When a Sn atom occupying a Sb lattice site (site 1 of 3) in trigonal ordered InAs₀.₅Sb₀.₅ (#156) (1 of 9 replaced) is calculated with DFT-r2SCAN, the lattice constant a is 4.465 Å, the lattice constant c is 22.11 Å, the mean distance from the doped site to its 4 nearest neighbours is 2.767 Å and the change in volume per atom is -0.049 %.
We ran DFT-PBE on marcasite chromium diantimonide (remark: not the ground state) and found that its lattice constant a is 5.978 Å, its lattice constant b is 6.900 Å and its lattice constant c is 3.449 Å. In the lab, CrSb2 (Pnnm) shows a = 6.028, b = 6.874, c = 3.272 Å (powder, on the paper's own axes).